Simulation summary

According to r2SCAN+D3(BJ), xenon (space group P6$_{3}$/mmc, No. 194) has a m$_{e}$* of 0.40 m_e. According to MACE-MPA-0 (machine-learned potential), Ga$_{4}$Al$_{2}$NSb$_{5}$ (space group Pm, No. 6) (remark: without LO-TO splitting) has a highest-frequency Γ mode without LO–TO splitting of 460 1/cm. According to HSE06+D3, NbSeSH (space group R3m, No. 160) (-1.5% uniaxial strain along [11-20]) has a calculated direct gap E$_{g}$,dir of 2.802 eV, a reciprocal of the direction-averaged inverse hole effective mass of 0.704 m_e, an energy difference ΔE with respect to the unstrained lattice of 2.525 meV per atom and a σ (uniaxial, tension positive) of -3.376 GPa. At the PBEsol+DMFT level, Ti4FeZn (space group P4/mmm) shows a calculated band gap E$_{g}$ of 0.00 eV. At the DD-PBE0 level, InSbCl$_{6}$ (space group C2/m, No. 12) shows a calculated direct gap E$_{g}$,dir of 3.278 eV. According to vdW-DF3-opt1, intermetallic Sc$_{4}$CuAuAg$_{6}$ (space group I4mm, No. 107) has a ΔH$_{f}$ of -0.41 eV per atom. According to HSE06, α-PbO2-type germanium oxide has a K$_{0}$ of 267 GPa. In the lab, GeO2 (Pbcn) shows a bulk modulus of 256 GPa (powder, diamond-anvil X-ray diffraction). At the PBEsol level, CeTeF (space group P63/mmc) shows a cell volume per atom of 22.2 Å³/atom. At the rVV10 level, C$_{4}$O$_{2}$S$_{4}$ (space group P2$_{1}$/c, No. 14) shows a reciprocal of the direction-averaged inverse hole effective mass of 3.009 m_e. At the r²SCAN level, intermetallic AuPd$_{2}$NiSn$_{2}$ (space group P3m1, No. 156) shows a density of states N(E) averaged over approximately E$_{F}$ ± 0.2 eV of 0.335 states/eV per atom. At the PBEsol level, intermetallic Ag$_{7}$Cu (space group P4/mmm, No. 123) shows a ΔH$_{f}$ of 0.02 eV per atom. At the HSEsol level, intermetallic PtPdCuGa (space group P4mm, No. 99) shows a density of states N(E) averaged over approximately E$_{F}$ ± 0.2 eV of 0.208 states/eV per atom and a mean carrier speed at the Fermi energy of 10.72 10⁵ m/s.